quadruple perovskite LuCu3Fe4O12: theory against experiment

Volume. In the lab it is 9.74 Å³/atom (300 K, diffraction). Calculations give 9.93 Å³/atom with r2SCAN+U and 9.55 Å³/atom with GGA-PBE.